Computed values

- orthorhombic Cr11 Si24 V1 (space group F222, no. 22): r²SCANh theoretical energy gap 0.34 eV
- tetragonal Ag2 S4 Si1 Zn1 (space group I4̄, no. 82): HSE06 theoretical direct gap E_g^dir 2.98 eV [observed: Ag2 S4 Si1 Zn1 (Pc): optical gap 3.28 eV (at an unstated temperature, by diffuse reflectance spectroscopy)]